r2SCAN+U run on Ba2CuO3 [P42/mmc] finished: shear elastic modulus = 43 GPa, Young modulus = 111 GPa
DFT (r2SCAN) run on CoRh3O6 [R3] finished: compression modulus = 257 GPa
DFT (r2SCAN) run on CmO2 [Fm-3m] finished: enthalpy of formation = -3.03 eV/atom
r2SCAN+rVV10 run on Bi2HfO4S [P21/c] finished: enthalpy of formation = -2.12 eV/atom
DFT (r2SCAN) run on Nb4MoBe2Si [I4/mcm], spin-orbit: if heavy finished: minimum over directions of the phonon-limited resistivity ρ at 300 K (r2SCAN, with SOC correction if any) = 65.09 μΩ·cm, ratio of worst-direction to best-direction resistivity in r2SCAN, after any SOC correction = 1.07, phonon contribution to the resistivity at 77 K from Ziman's formula with the r2SCAN functional and any spin-orbit coupling (SOC) correction = 8.62 μΩ·cm, phonon-limited TCR at 300 K (r2SCAN, including any SOC correction) = 0.384 % per K, r2SCAN Drude scattering time τ of electrons at 300 K, including any SOC correction = 10.1 fs, plasma frequency (r2SCAN, with any SOC correction) = 2.67 eV
DFT (r2SCAN) run on HgTi2O5 [P-1], (1-11) surface finished: surface energy γ = 0.67 J m-2
strained cells' levels (r2SCAN, without spin-orbit coupling) run on Pb4AsP3 [R-3] finished: valence-band deformation potential = 1.4 eV
DFT (r2SCAN) run on pyrite platinum pernitride, (201) surface (remark: perhaps lowered by a distortion) finished: surface energy γ = 1.98 J m-2
DFT (r2SCAN) run on post-perovskite magnesium metasilicate finished: compression modulus = 225 GPa; vs experiment: bulk modulus 205.4 GPa (post-perovskite, zero-pressure value from equation-of-state fit to high-pressure data, laser-heated diamond anvil cell)
DFT (r2SCAN) run on Hf2Ni [I4/mcm], (112) surface, ISPIN = 1 finished: surface energy γ = 2.13 J m-2
DFT (r2SCAN) run on CsRh5S8 [C2/m], ISPIN = 1 finished: enthalpy of formation = -0.68 eV/atom
DFT (r2SCAN) run on CuNi3O7 [P-1] finished: density ρ = 5.49 g/cm^3, ΔE vs. competing phases = 31 meV per atom, cohesive energy (E_coh) = 4.29 eV/atom
r2SCAN+rVV10 run on CH2B3N3 [Pmm2] finished: cell volume per atom = 8.2 A^3/atom
r2SCAN+rVV10 run on lithium indium telluride [P-4m2] finished: shear elastic modulus = 12 GPa, Young modulus = 32 GPa
DFT (r2SCAN) run on TiRe4N3 [P63/mmc] finished: density ρ = 15.85 g/cm^3, ΔE vs. competing phases = 61 meV per atom, cohesive energy (E_coh) = 6.66 eV/atom, density of states at the Fermi level = 0.29 per eV per atom
DFT (r2SCAN) run on MgAl3GeN5 [Pmn21] finished: net magnetization = 0.00 μB/atom
DFT (r2SCAN) run on Sr2MnWO6 [P21/c], (112) surface finished: surface energy γ = 1.06 J m-2
r2SCAN+rVV10 run on CuAgAsP3 [P21/c], temperature: 300 finished: Tr(κ_L)/3 of the isotopically pure material at 300 K (BTE, r2SCAN functional) = 1.52 W/m·K, τ_4ph⁻¹/τ_tot⁻¹ for heat-carrying modes (r2SCAN-BTE, T = 300 K) = 12.2 %, MFP below which phonons contribute 50% of κ_lat at 300 K (r²SCAN, BTE) = 37.8 nm
r2SCAN+rVV10 run on TaIrSn [F-43m] finished: density ρ = 13.87 g/cm^3, ΔE vs. competing phases = -167 meV per atom, cohesive energy (E_coh) = 7.08 eV/atom
hybrid DFT (HSE06) run on Ba3CdTi4O12 [Im-3m] finished: theoretical band-gap energy (incl. SOC) = 3.30 eV, density ρ = 6.16 g/cm^3, ΔE vs. competing phases = 68 meV per atom
r2SCAN+rVV10 run on Bi3Te2S2 [C2/m] finished: spectral width of the hyperbolic region = 0.00 eV, CIE 1976 a,b chroma = 4, perceptual lightness L* = 76, a* = 0.00, CIELAB b* = -4, lowest plasma energy ħω_p over all polarisations = 1.93 eV
r2SCAN+rVV10 run on Tl3AsSe3 [R3m], (31-42) surface finished: surface energy γ = 0.34 J m-2
r2SCAN, intrinsic part, bands filled at 300 K run on Y4Ta19Bi4Sb6O4 [P1] finished: intrinsic spin Hall conductivity calculated with r²SCAN = -228 ħ/e S/cm, unconventional spin Hall conductivity (r²SCAN, spin polarisation along the spin flow) = 310 ħ/e S/cm
DFT (r2SCAN) run on PrRe2SiC [Cmcm], (112) surface finished: work function Φ = 3.95 eV
r2SCAN+U run on Li15Cu9Ti8Ge4O36 [P-1] (remark: without LO-TO splitting) finished: highest Γ-point phonon frequency = 763 cm⁻¹
r2SCAN+U run on chromium vanadate [Imma] finished: theoretical bandgap = 1.06 eV; vs experiment: CrVO4 (orthorhombic CrVO4-type (phase III), Cmcm): band gap 2.62 eV (powder, 300 K, optical absorption)
hybrid DFT (HSE06) run on Cs2WO3(TeO3) [P213] finished: enthalpy of formation = -1.74 eV/atom
DFT (r2SCAN) run on BeGa2SnAs4 [I-42m], (102) surface finished: surface energy γ = 0.80 J m-2
r2SCAN+U run on potassium cuprate(III) [P4/mbm], temperature: 300 finished: c-axis lattice thermal conductivity at 300 K from the Boltzmann transport equation with r2SCAN+U = 31.13 W/m·K
r2SCAN+U run on CaMnAlF7 [P2/m], (011) surface (remark: may be polar) finished: surface energy γ = 0.66 J m-2
r2SCAN+rVV10 run on Ag2MgTe2 [P42/nmc], (102) surface finished: surface energy γ = 0.30 J m-2
Boltzmann equation in r2SCAN+rVV10 run on Be4GeTe5 [P3m1], temperature: 300 finished: κ_l,avg (300 K, phonon BTE, r2SCAN) = 11.20 W/m·K, lowest directional κ_L at 300 K (r2SCAN+vdW) = 2.35 W/m·K, κ_lat anisotropy (most conductive over least conductive direction) at T = 300 K in r2SCAN with a dispersion correction = 6.7, mode-averaged phonon linewidth normalized by frequency at 300 K in r2SCAN with van der Waals corrections = 0.5 %, fraction of the phonon thermal conductivity carried by interband tunneling at 300 K (r2SCAN BTE) = 0.93 %